- Hf2Ge in No. 140, (001) plane strained biaxially by +2%: PBEsol D(E) averaged from about 0.2 eV below to about 0.2 eV above EF 0.404 states/eV per atom
- Sc2B2SbP3 in No. 42: PBEsol D(E) averaged from about 0.2 eV below to about 0.2 eV above EF 0.614 states/eV per atom
- TaSe2, sheet, +2% uniaxial strain in its plane, at right angles to a shortest lattice vector: PW91 D(E) averaged from about 0.2 eV below to about 0.2 eV above EF 0.796 states/eV per atom
- Ba2CeWS6 in P4/mmm: r²SCAN (remark: doubtful) D(E) averaged from about 0.2 eV below to about 0.2 eV above EF 0.468 states/eV per atom
- B2 SrCd: vdW-DF-cx D(E) averaged from about 0.2 eV below to about 0.2 eV above EF 0.664 states/eV per atom, Fermi-surface average of vF 5.949 10⁵ m/s, direction-averaged ωp 4.952 eV, (ρλ)_avg over directions 15.00 10⁻¹⁶ Ω m²
- Cu2AuAg in No. 25, (001) plane strained biaxially by +1%: PBE+D3 (remark: doubtful) D(E) averaged from about 0.2 eV below to about 0.2 eV above EF 0.291 states/eV per atom
- Hf3ZrN2 in Amm2: PBE+rVV10L D(E) averaged from about 0.2 eV below to about 0.2 eV above EF 0.441 states/eV per atom
- MnFeNi2 in No. 47: PBE D(E) averaged from about 0.2 eV below to about 0.2 eV above EF 0.857 states/eV per atom, Fermi-surface average of vF 3.142 10⁵ m/s, spin polarization near the Fermi level -49.52 %, largest local spin magnetic moment μ_spin 3.346 Bohr magnetons
- V3Cr3Ga2 in No. 25: PBEsol D(E) averaged from about 0.2 eV below to about 0.2 eV above EF 1.044 states/eV per atom
- GeSb2S4, sheet, keeping the GeSb2Se4 lattice: rev-vdW-DF2 (remark: doubtful) D(E) averaged from about 0.2 eV below to about 0.2 eV above EF 0.141 states/eV per atom
- Fe3Si in No. 223: revPBE D(E) averaged from about 0.2 eV below to about 0.2 eV above EF 0.768 states/eV per atom, spin polarization near the Fermi level -10.49 %, largest local spin magnetic moment μ_spin 2.236 Bohr magnetons; vs measured: Fe3Si (DO3 ordered, Fm-3m): ordered moment = 1.35 μB (for Fe, polarized neutron diffraction)
- PtTeSe in No. 156: r2SCAN+rVV10 D(E) averaged from about 0.2 eV below to about 0.2 eV above EF 0.300 states/eV per atom, Fermi-surface average of vF 5.112 10⁵ m/s